1. Ga<sub>5</sub>AlN<sub>6</sub> in R3, substitutional Fe impurity at the Ga site (site 1 of 3), with 20% iron: MS2 total spin moment m<sub>s</sub> of the cell 5 μB, largest local magnetic moment (spin contribution) 3.891 μB
2. silver sesquioxide in Fdd2, neutral missing O atom (2-fold site), supercell size: 30 atoms, chemical potential limit: Ag-rich: GGA-PBE defect formation energy 0.3 eV
3. NaIn<sub>2</sub> (10-11) in P6/mmm, 5.5-Å-thick slab: GGA-PBE electron work function 3.3 eV
4. SnGeSe2 in P21/m, sheet, 2 layers: LDA E<sub>vac</sub> − E<sub>CBM</sub> 4.3 eV
5. IrMoO<sub>5</sub> (010) in Amm2, 5.9-Å-thick slab: GGA-PBE electron work function 5.5 eV
6. r-boron nitride: HSE theoretical band gap E<sub>g</sub> 5.4 eV; vs measured: optical gap = 5.95 eV (3-layer polytype, 8 K, micro-photoluminescence)
7. AgCuIn<sub>4</sub> (100) in I422, 10.3-Å-thick slab: GGA-PBE electron work function 3.9 eV
8. silicon(IV) oxide in I-4: GGA-PBE cell volume per atom 17 Å³/atom; vs measured: SiO2 (P3121): volume = 12.58 Å³/atom (diffraction)
9. Mg<sub>2</sub>ZnCdTe<sub>4</sub> in Pm: revPBE formation energy referenced to the R3m phases of MgCdTe<sub>2</sub> and MgZnTe<sub>2</sub> 2.190 meV/atom
10. HfZrP<sub>2</sub>Cl<sub>2</sub> in Pm: LDA conduction-band effective mass 0.94 mₑ
11. Sc<sub>2</sub>Ge<sub>2</sub>S<sub>5</sub> in P-3m1, two-dimensional (2D) nanosheet, number of layers: 1: LDA theoretical band gap E<sub>g</sub> 0.8 eV
12. Al5P4As in I-4, (100) surface, 8.7 Å film: HSE06@PBE theoretical E<sub>g</sub>^dir 1.547 eV
13. WMo<sub>3</sub>S<sub>6</sub>Se<sub>2</sub> in Cm, neutral missing Mo atom (site 1 of 3), supercell size: 24 atoms, reference: pure elements: WC (remark: doubtful: it includes the strain energy of another functional's geometry) defect formation energy 5.8 eV
14. FeRuZnGe in I4/mmm: PET-OMat-S (machine-learned potential) cell volume per atom 13 Å³/atom
15. TiAl<sub>2</sub> (001) in I4<sub>1</sub>/amd, 12.2-Å-thick slab: EAM (force field) specific surface energy 1.1 J m⁻²
16. RhCo in Amm2: GGA-PBEsol magnetization M 1.0 μB/atom
17. InAlAs<sub>2</sub> (11-20) in P3m1, 10.4-Å-thick slab: MACE-MPA-0+D3(BJ) (machine-learned potential) specific surface energy 0.7 J m⁻²
18. IrCo<sub>2</sub>Pt<sub>3</sub> in P-3m1: GGA-PBE electronic DOS in a window of about ±0.4 eV centered on the Fermi energy 1.218 states/eV per atom, spin polarisation near the Fermi level -33.87 %, largest local magnetic moment (spin contribution) 1.888 μB
19. Ga<sub>4</sub>TeSe<sub>3</sub> in P3m1, substitutional Cl impurity at the Se site (site 2 of 3), with 3.7% chlorine: PBE+D3(BJ) lattice parameter along the a axis 3.865 angstrom, c-axis length 16.03 angstrom, average distance from the dopant site to its 3 nearest neighbors 2.585 angstrom, change in average atomic volume 0.070 %
20. NiSi<sub>2</sub>P<sub>3</sub> (010) in Imm2, 11.1-Å-thick slab: GGA-PBEsol electronic DOS in a window of about ±0.2 eV centered on the Fermi energy 0.435 states/eV per atom
21. Hf<sub>2</sub>ZrTiO<sub>8</sub> in I-4, neutral interstitial Ti, 24-atom supercell: GGA-PBE theoretical largest spacing between adjacent energy levels near the Fermi level 2.308 eV, theoretical ε(lowest unoccupied) − ε(highest occupied) 0.362 eV
22. Sr<sub>2</sub>MgB<sub>2</sub>S<sub>6</sub> (100) in C2/m, 14.5-Å-thick slab: GGA-PBEsol ionization potential 4.4 eV
23. ScGaAl2O6 in R3: GGA-PBEsol (remark: doubtful: it includes the strain energy of another functional's geometry) heat of formation -2.8 eV per atom
24. SnSeS, slab cut parallel to the (110) plane, ~8 Å slab cut parallel to {100} of the cubic parent structure, with Te occupying the outermost S sites: PBEsol+D3(BJ) E<sub>vac</sub> − E<sub>CBM</sub> 5.0 eV